{"formula": "LaSbTeO6", "sg": "P6_322, no. 182", "xc": "r2SCAN meta-GGA", "volume per atom [Å³/atom]": 15.1}
{"formula": "AgP2O6", "sg": "P2/m, no. 10", "xc": "r2SCAN meta-GGA", "volume per atom [Å³/atom]": 15.6}
{"formula": "KAl2H7", "sg": "P-1", "xc": "r2SCAN meta-GGA", "volume per atom [Å³/atom]": 11.2}
{"formula": "rock-salt CsCl", "sg": "Fm-3m, no. 225", "xc": "r2SCAN+rVV10", "volume per atom [Å³/atom]": 41.5, "expt.": "volume 43.24 Å³/atom (diffraction)"}
{"formula": "MnB", "sg": "Pm-3m, no. 221", "xc": "DFT (PBE)", "volume per atom [Å³/atom]": 8.1, "expt.": "MnB (Pnma): volume 8.58 Å³/atom (diffraction)"}
{"formula": "NiPdSi", "sg": "P-62m, no. 189", "xc": "r2SCAN meta-GGA", "volume per atom [Å³/atom]": 12.4}
{"formula": "Tl2CdBrCl3", "sg": "P2_1/m, no. 11", "xc": "DFT (PBE)", "volume per atom [Å³/atom]": 35.7}
{"formula": "Na6Fe4O9", "sg": "C2", "xc": "r2SCAN meta-GGA", "volume per atom [Å³/atom]": 12.9}